First-principles data

Calculations on a neutral nitrogen vacancy defect (site 3 of 4) in α-Ge3N4 (supercell of 28 atoms) with DFT (PBE) yield a mean radial shift ⟨Δr⟩ of the defect's first neighbours (negative if inward) of -0.084 Å and a largest displacement magnitude among host-lattice atoms of 0.088 Å. With DFT (PBEsol), we obtain for a lead substitutional on indium in InAlS3 (R3c, #161) (1 out of 6) (remark: doubtful) a net spin magnetization integrated over the cell of 0.114 Bohr magnetons and a largest single-site spin moment (m_max) of 0.016 Bohr magnetons. With hybrid DFT (HSE06), we obtain for the (11-20) surface of ordered Mg0.5Zn0.5O (P3m1, #156) (8.2 Å thick) a computed Eg (direct) of 3.633 eV. Experimentally, Mg0.5Zn0.5O (alloy, P63mc) has a band gap of 4.5 eV (film). Calculations on W2Ta2S3Te5 (P3m1, #156) with rVV10 yield an E_form of -0.36 eV atom⁻¹. With DFT (PBE), we obtain for the (001) surface of Cd2P3Cl (C2/c) (3.8 Å film) a computed Eg (direct) of 1.898 eV. With DFT (r2SCAN), we obtain for TiSn2SiO8 (P3m1, #156) a computed band gap of 3.73 eV. With MACE-MPA-0 (machine-learned potential), we obtain for In4GaAs3Sb2 (Cm, #8) a V/N of 31.0 A^3/atom. With DFT (LDA), we obtain for In2AlGaMg2O8 (Pm, #6) an electron effective mass m* of 0.25 m₀. Calculations on D022 TiAl3 with DFT (PBEsol) yield a density of states N(E) averaged over approximately EF ± 0.4 eV of 0.442 states/eV per atom. Calculations on the (001) surface of TiRu2 (I4_1/amd, #141) (11.7 Å thick) with DFT (PBEsol) yield a workfunction of 4.74 eV. With DFT (PBE), we obtain for CdHg5Se3S3 (Pm, #6) a V/N of 28.6 A^3/atom. Calculations on an antimony substitutional on selenium in ordered Mg0.5Cd0.5Se (I-42d, #122) (1 out of 16) with DFT (PBEsol) yield a lattice constant a of 6.001 Å, a lattice constant c of 12.24 Å, a doped-site bond distance d_avg, averaged over the 4 nearest neighbours of 2.770 Å and an atomic volume change ΔΩ/Ω0 of 1.386 %. Calculations on In substituting for Si in TaSiC2 (P63mc) (1 in 8) with DFT (PBEsol) yield an energy of substitution of 1.83 eV. Calculations on the (010) surface of β-Ag2Te (P21/c) (8.8 Å film) with r2SCAN+D4 yield an ionization energy of 4.88 eV. With optB88-vdW, we obtain for the (11-20) surface of ZrSiC2 (R3m, #160) (9.9 Å thick) an ionization energy of 3.58 eV. With rev-vdW-DF2, we obtain for an atomically thin sheet of GeTe (Ibam, #72) (number of layers: 1) an electron affinity of 4.75 eV. Experiment gives GeTe (R3m) an electron affinity of 4.2 eV (2e+20 carriers per cm³, from Al-Al2O3-GeTe junction, tunnelling). Calculations on an atomically thin sheet of Sb4AsTe4Br with DFT (PBEsol) (remark: doubtful) yield an electron affinity of 4.61 eV. With SevenNet-l3i5 (machine-learned potential), we obtain for the (001) surface of Cs3HF2 (Immm, #71) (6.4 Å thick) a surface energy σ of 0.26 J/m². With DFT (LDA), we obtain for the (110) surface of NiCuSe2S2 (P2/m, #10) (11.6 Å thick) a workfunction of 5.09 eV. Calculations on a selenium substitutional on iodine (3-fold site) in orthorhombic BaI2 (12.5% Se-doped) with DFT (PBE) yield a lattice constant a of 8.864 Å, a b of 5.456 Å, a lattice constant c of 11.03 Å, a doped-site bond distance d_avg, averaged over the 3 nearest neighbours of 3.212 Å and an atomic volume change ΔΩ/Ω0 of 1.101 %. Calculations on ordered NiGe0.5Si0.5 (P2_1/m, #11) with MACE-MPA-0 (machine-learned potential) yield a bulk modulus B0 of 150 GPa. Calculations on a neutral cobalt-on-palladium antisite in L12-ordered CoPd3 (32-atom supercell, Co-rich conditions) with MACE-MPA-0 (machine-learned potential) yield an E_form of 0.13 eV. Calculations on NbWMo2S8 (P-6m2) with PBE+D3(BJ) yield an E_form of -1.03 eV atom⁻¹. With MACE-MPA-0 (machine-learned potential), we obtain for the (10-10) surface of anti-CdI2-type Ti2O (P-3m1) (7.7 Å film) a surface energy σ of 2.07 J/m². With DFT (r2SCAN), we obtain for the (11-20) surface of wurtzite SnC (P6_3mc, #186) (H-terminated 10.7 Å slab) an ionization energy of 4.71 eV. Calculations on the (110) surface of chalcopyrite CdSiAs2 (I-42d, #122) (4.2 Å thick) with DFT (PBEsol) yield an ionization energy of 5.41 eV. With PET-OMat-S (machine-learned potential), we obtain for a sheet of TlInAl2Br8 (P-1) (1 layer) (remark: doubtful: it includes the strain energy of another functional's geometry) an E_form of -1.08 eV atom⁻¹. With DFT (PBE), we obtain for a neutral arsenic vacancy defect in InAlAsSb (Pmm2, #25) (32-atom cell, μi = μi(pure element)) (remark: doubtful) an E_form of 2.71 eV. Calculations on zinc blende HgTe with MACE-MPA-0 (machine-learned potential) yield an E_form of -0.19 eV atom⁻¹. Measurements on it find a formation enthalpy of -7.6 kcal/mol (298 K). With hybrid DFT (HSE06), we obtain for the (110) surface of zinc blende CuCl (11.5 Å thick) (remark: doubtful: the cells may differ in a second way, such as a distortion that only some of them made, so their differences needn't come from the stated change) a computed Eg (direct) of 3.258 eV. Experiment gives bulk CuCl (F-43m) a band gap of 3.35 eV (bulk). Calculations on the (110) surface of α-MoB (4.4 Å thick) with DFT (LDA) yield a surface energy σ of 3.21 J/m². Calculations on a neutral germanium-on-selenium antisite (next to 3 Sb) in GeSb2Se2Te2 (R3m, #160) (supercell of 28 atoms) with rev-vdW-DF2 yield a mean radial shift ⟨Δr⟩ of the defect's first neighbours (negative if inward) of -0.160 Å and a largest displacement magnitude among host-lattice atoms of 0.329 Å.